DFT results

crystal & space group & case & experiment & method & remark & result \\
\hline
CH3SiNO & Pnma & -2% biaxial strain in the (001) plane & - & DFT-r2SCAN & - & theoretical direct band gap 6.284 eV \\
Ca$_{2}$GeS$_{3}$ & C2/c & - & - & DFT (LDA) & - & theoretical direct band gap 1.874 eV \\
ZnAl2O4 spinel & Fd-3m & - & - & DFT-HSE06 & - & theoretical direct band gap 5.951 eV; hole effective mass m$_{h}$* harmonically averaged over directions 0.927 m₀ \\
BaCdPCl & R3m & on the lattice of BaSrPCl & - & TM & - & theoretical direct band gap 1.218 eV \\
WS$_{2}$ & - & sheet, +0.5% biaxial strain in its plane & - & WC & - & theoretical direct band gap 1.878 eV \\
TlCuBrI & P3m1 & - & - & LAK & - & theoretical direct band gap 1.571 eV \\
PbO$_{2}$ & I4$_{1}$/amd & +3% biaxial strain in the (100) plane & - & DFT-HSE06 & doubtful & theoretical direct band gap 1.048 eV \\
In$_{2}$Al$_{4}$As$_{3}$P$_{3}$ & P3m1 & +1.5% biaxial strain in the (0001) plane & - & revPBE0 & - & theoretical direct band gap 2.581 eV \\
Al2Se3S2 & Cm & -1% uniaxial strain along [010] & - & DFT-HSE06 & - & theoretical direct band gap 2.959 eV; hole effective mass m$_{h}$* harmonically averaged over directions 1.153 m₀; E$_{strained}$ − E$_{unstrained}$ 0.702 meV atom⁻¹; σ$_{uniaxial}$ (tensile > 0) -0.896 GPa \\
Ga$_{2}$AlN$_{3}$ & P3m1 & +2% biaxial strain in the (0001) plane, other dimensions held & Ga2AlN3 (alloy, P63mc): band gap 4.09 eV (film, photoluminescence peak) & PBE0 & - & theoretical direct band gap 4.264 eV \\
BaMg$_{2}$Hg$_{3}$O$_{6}$ & C2/m & - & - & DFT-HSE06 & - & theoretical direct band gap 3.356 eV \\
cubic In$_{2}$Ge$_{2}$O$_{7}$ & - & +1.5% biaxial strain in the (111) plane, other dimensions held & unstrained In2Ge2O7 (C2/m): band gap 4.43 eV & DFT-r2SCAN & - & theoretical direct band gap 1.808 eV \\
α-Mg2V2O7 & P21/c & -2% uniaxial strain along [010] & - & r2SCANh & - & theoretical direct band gap 4.551 eV; E$_{strained}$ − E$_{unstrained}$ 2.178 meV atom⁻¹; σ$_{uniaxial}$ (tensile > 0) -2.990 GPa \\
ordered Mg$_{0.8}$Cd$_{0.2}$S$_{0.8}$Te$_{0.2}$ & I4/m & - & - & DFT-HSE06 & - & theoretical direct band gap 2.325 eV \\
β-SiC & - & +2% biaxial strain in the (111) plane & unstrained SiC (cubic, F-43m): smallest direct gap 6.0 eV (300 K) & GFN1-xTB (tight binding) & - & theoretical direct band gap 3.690 eV \\
MgTa$_{2}$S$_{4}$ & Pnnm & - & - & DFT-HSE06 & - & theoretical direct band gap 1.379 eV \\